Simulation summary

Q: What does r2SCAN+D3(BJ) give for Ga3In3SSe5 (space group Cm, monoclinic) (+1.5% biaxial strain in the (001) plane, other dimensions held)?
A: The calculated Eg^dir is 1.096 eV.

Q: What does DFT (r2SCAN) give for Cu3Zn2Ge (space group R-3m, rhombohedral) (on the lattice of Mg2Cu3Ge)?
A: The ρλ figure of merit for c-axis transport is 11.41 10⁻¹⁶ Ω m².

Task: estimate the hybrid DFT (HSE06) result for RhKF6 (space group R-3, rhombohedral) (at 10 GPa) (remark: without LO-TO splitting).
Answer: highest phonon wavenumber at q = 0 (without LO–TO splitting) 689 cm⁻¹

Task: estimate the evGW0@r2SCAN result for Al4GaP3Se3 (space group Pmm2).
Answer: calculated Eg^dir 2.193 eV

Task: estimate the SevenNet-l3i5 (machine-learned potential) result for ZnHfAs2 (space group R-3m).
Answer: bulk modulus B 88 GPa

Task: estimate the hybrid DFT (HSE06) result for GaAlCuS3Br (space group Cm, monoclinic).
Answer: calculated band-gap energy 2.5 eV

Q: What does DFT (PBEsol) give for NiCoIn2Sb2 (space group R3m, rhombohedral) (+1% biaxial strain in the (10-10) plane)?
A: The density of states within about 0.2 eV of the Fermi energy is 0.371 states/eV per atom, the ΔE vs. the undeformed cell is 1.868 meV/atom and the average of the two in-plane principal stresses (tension taken as positive) is 1.517 GPa.

Q: What does DFT (PBEsol) give for ZnRbNaS2 (space group P3m1, trigonal) (remark: doubtful)?
A: The εs is 11.

Q: What does DFT (PBEsol) give for PtK2 (space group Fm-3m, cubic)?
A: The formation energy per atom is 0.2 eV atom⁻¹.

Task: estimate the DFT (PBEsol) result for Hf3Sb (space group Pm-3n, cubic).
Answer: bulk modulus B 121 GPa

Task: estimate the MACE-MPA-0 (machine-learned potential) result for SnRuMg2 (space group P63/mmc, hexagonal).
Answer: lowest optical phonon frequency at Γ (imaginary shown as negative) 65.90 cm⁻¹

Task: estimate the DFT (PBEsol) result for ZnCd3SeTe3 (space group Pmm2, orthorhombic) (remark: doubtful).
Answer: relative permittivity εr (electronic contribution, averaged over directions) 8.927, lattice thermal conductivity at 300 K, averaged over x, y and z 4.770 W/m·K, average κL at 300 K (isotopically pure) 4.836 W/m·K and isotropically averaged refractive index n(λ → ∞) 2.988

Task: estimate the DFT (r2SCAN) result for CdZnMg4Se6 (space group C2/m, monoclinic).
Answer: V/N 21 Å^3/atom

Task: estimate the DFT (r2SCAN) result for Pt2TaSSe5 (space group P3m1, trigonal) (at 1 GPa).
Answer: density of states within about 0.2 eV of the Fermi energy 0.257 states/eV per atom

Q: What does rVV10 give for ZrSe2I2 (space group C2/m, monoclinic) (+1% biaxial strain in the (001) plane)?
A: The V/N is 33 Å^3/atom.

Q: What does BEEF-vdW give for K2GeBr4 (space group C2/m, monoclinic)?
A: The V/N is 34 Å^3/atom.

Task: estimate the PET-OMAD-S+D3(BJ) (machine-learned potential) result for AlTlCu2Te4 (space group I-42m, tetragonal).
Answer: V/N 28 Å^3/atom

Task: estimate the DFT (r2SCAN) result for Ir2LaB2N (space group I4/mmm, tetragonal) (-0.8% uniaxial strain along [001]).
Answer: lattice parameter a 3.904 Å, lattice constant c 10.05 Å, crystallographic density Dx 12.12 g/cc, nearest-neighbor distance averaged over all atoms 1.933 Å, minimum distance from N to its nearest neighbors 1.471 Å and first-shell N bond distance (max.) 1.471 Å

Task: estimate the MN12-SX result for L1₂-ordered AgPd3 (-1.5% biaxial strain in the (001) plane).
Answer: calculated band-gap energy 0.0 eV

Task: estimate the r2SCAN+D3(BJ) result for SnCs2Cl5I (space group I4mm, tetragonal).
Answer: V/N 34 Å^3/atom

Task: estimate the WC result for Cd2AgZn (space group P4mm) (on the lattice of Au2AgZn).
Answer: density of states within about 0.2 eV of the Fermi energy 0.235 states/eV per atom

Task: estimate the DFT (LDA) result for copper(II) sulfide (space group P42/mmc, tetragonal).
Answer: V/N 17 Å^3/atom
In experiments on CuS (P63/mmc), the volume is 17.01 Å³/atom (diffraction).

Task: estimate the hybrid DFT (HSE06) result for Al2CoRh (space group Fm-3m, cubic).
Answer: calculated band-gap energy 0.0 eV

Task: estimate the EAM (force field) result for Pt8Ta (space group I4/mmm, tetragonal) (+1.6% uniaxial strain along [100], other dimensions held).
Answer: lowest optical phonon frequency at Γ (imaginary shown as negative) 66.54 cm⁻¹

Q: What does HISS give for Pb3GeSi6 (space group R3m, rhombohedral)?
A: The calculated band-gap energy is 0.0 eV.

Task: estimate the DFT (r2SCAN) result for Al4InPtY (space group P4/mmm, tetragonal).
Answer: basal-plane resistivity due to electron-phonon scattering at 300 K 14.23 μΩ-cm, e-ph resistivity at 300 K (I ∥ c) 36.54 μΩ-cm, λep 0.384 and electron MFP at 300 K 9.262 nm

Q: What does DFT (r2SCAN) give for Sc2GeTe (space group P63/mmc, hexagonal) (+1.2% uniaxial strain along [11-20])?
A: The lowest optical phonon frequency at Γ (imaginary shown as negative) is 76.50 cm⁻¹.

Task: estimate the PBEsol+D3(BJ)-ATM result for Rb2SeCl4Br2 (space group I4/mmm).
Answer: calculated band-gap energy 1.8 eV

Task: estimate the DFT (PBEsol) result for Sn2GeSi (space group C2) (+2.4% uniaxial strain along [100]) (remark: without LO-TO splitting).
Answer: highest phonon wavenumber at q = 0 (without LO–TO splitting) 418 cm⁻¹

Task: estimate the WC result for BaAl (space group Imma).
Answer: calculated band-gap energy 0.0 eV

Task: estimate the DFT (PBEsol) result for Zn4CsP3 (space group P4/mmm, tetragonal) (-1.2% uniaxial strain along [001]) (remark: without LO-TO splitting).
Answer: highest phonon wavenumber at q = 0 (without LO–TO splitting) 313 cm⁻¹

Task: estimate the PBE0 result for K2SCl4 (space group I4/mmm, tetragonal).
Answer: V/N 30 Å^3/atom